{"compound": "Ca₄Bi₆O₁₃", "space_group": "Amm2, no. 38", "system": "Liᵢ⁰ center, supercell size: 46 atoms", "method": "BEEF-vdW", "calculated largest energy gap near the Fermi level [eV]": 1.825, "calculated gap between the highest occupied and lowest unoccupied levels [eV]": 0.000, "measured": "undoped Ca4Bi6O13 (Amm2): band gap = 2.82 eV (powder, diffuse reflectance)"}
{"compound": "ordered Sc₀.₆₂₅In₀.₃₇₅N", "space_group": "P4mm, no. 99", "method": "DFT (PBEsol)", "B_0 [GPa]": 199}
{"compound": "TaNb7AsP7", "space_group": "P2", "system": "neutral As-on-P antisite (site 3 of 5), 32-atom cell, from the pure elements", "method": "hybrid DFT (HSE06)", "remark": "doubtful: it includes the strain energy of another functional's geometry", "E_f [eV]": 0.66}
{"compound": "InBiTe₂(112̄0)", "space_group": "R3̄m, no. 166", "system": "4.5 Å slab", "method": "DFT (PBEsol)", "electron affinity [eV]": 3.97}
{"compound": "Pd2Ag7", "space_group": "P-31m", "system": "(10-10) surface, 12.8 Å film", "method": "hybrid DFT (HSE06)", "calculated energy gap [eV]": 0.00}
{"compound": "VFeSb", "space_group": "P63/mmc", "method": "hybrid DFT (HSE06)", "magnetic moment [μB per atom]": 1.29}
{"compound": "Pd₇Au₃(110)", "space_group": "C2/m, no. 12", "system": "7.6 Å slab", "method": "MACE-MPA-0 (machine-learned potential)", "surface energy [J m⁻²]": 1.44}
{"compound": "sodium tellurite", "space_group": "P2₁/c, no. 14", "system": "N_O center (site 3 of 3), 1 in every 24 substituted", "method": "r²SCAN+rVV10", "calculated largest energy gap near the Fermi level [eV]": 2.380, "calculated gap between the highest occupied and lowest unoccupied levels [eV]": 1.050}
{"compound": "pyrite-type PdN2", "space_group": "Pa-3", "method": "PET-MAD-S 1.6 (machine-learned potential)", "formation energy from the elements [eV/atom]": 0.38}
{"compound": "Y₆Ge₂SbSe₃", "space_group": "P1̄, no. 2", "method": "HSE12s", "mean density of states in a window of roughly ±0.4 eV centred on E_F [states/eV per atom]": 0.191}
{"compound": "SrHfIr2Al", "space_group": "I-4m2", "system": "neutral Sr vacancy, 25-atom cell", "method": "DFT (LDA)", "mean density of states in a window of roughly ±0.4 eV centred on E_F [states/eV per atom]": 0.496}
{"compound": "Np", "space_group": "Pnma", "system": "(001) surface, 8.3 Å film", "method": "r²SCAN+SOC", "remark": "doubtful: it includes the strain energy of another functional's geometry", "surface energy [J m⁻²]": 2.50}
{"compound": "Y₅ScAl₄", "space_group": "P4/mmm, no. 123", "method": "DFT (PBEsol)", "formation energy from the elements [eV/atom]": -0.34}
{"compound": "TiSi₂C₃(100)", "space_group": "Imm2, no. 44", "system": "9.4 Å slab", "method": "DFT (PBEsol)", "IP [eV]": 4.72}
{"compound": "Sc₃Zn₄Al₂", "space_group": "C2/m, no. 12", "method": "PET-OMat-S (machine-learned potential)", "volume [Å³ per atom]": 18.0}
{"compound": "HfNb₂VN₄", "space_group": "P3m1, no. 156", "method": "hybrid DFT (HSE06)", "mean density of states in a window of roughly ±0.2 eV centred on E_F [states/eV per atom]": 0.178}
{"compound": "Mg₂RuCoSb₂", "space_group": "C2/c, no. 15", "system": "Mg_Co⁰ center, supercell size: 24 atoms", "method": "hybrid DFT (HSE06)", "mean density of states in a window of roughly ±0.4 eV centred on E_F [states/eV per atom]": 0.270, "spin polarisation near the Fermi level [%]": 24.53}
{"compound": "Ge₈SSe₆Te", "space_group": "P1, no. 1", "system": "Liᵢ⁰ center, supercell size: 32 atoms", "method": "DFT (LDA)", "calculated gap between the highest occupied and lowest unoccupied levels [eV]": 0.000}
{"compound": "ZrSn2S2Se4", "space_group": "C2/m", "system": "sheet, 2 layers", "method": "HISS", "calculated minimum direct band gap [eV]": 1.831}
{"compound": "Mg₂Al₂Se₃Te₂", "space_group": "P3̄m1, no. 164", "system": "Va_Se⁰ center (6-fold site), supercell size: 36 atoms", "method": "r²SCAN+D3(BJ)", "calculated largest energy gap near the Fermi level [eV]": 1.258, "calculated gap between the highest occupied and lowest unoccupied levels [eV]": 0.076}
{"compound": "Hf₃Zr₇Ga₃Sb₃", "space_group": "P6̄2m, no. 189", "system": "Ga_Hf⁰ center, relative to the pure elements, supercell of 32 atoms", "method": "r²SCAN+D3(BJ)-ATM", "E_f [eV]": 1.66}
{"compound": "Ca₂Pd₃Sb₂(100)", "space_group": "C2/m, no. 12", "system": "5.0 Å slab", "method": "HISS", "remark": "doubtful: it includes the strain energy of another functional's geometry", "surface energy [J m⁻²]": 0.80}
{"compound": "MgPd2Zn", "space_group": "P4/mmm", "method": "DFT (PBEsol)", "volume [Å³ per atom]": 14.6}
{"compound": "Ca2Pd3AgSb4", "space_group": "P-4m2", "system": "neutral Ca-on-Pd antisite (5-fold site), 30-atom cell, from the pure elements", "method": "hybrid DFT (HSE06)", "remark": "doubtful: it includes the strain energy of another functional's geometry", "E_f [eV]": 1.47}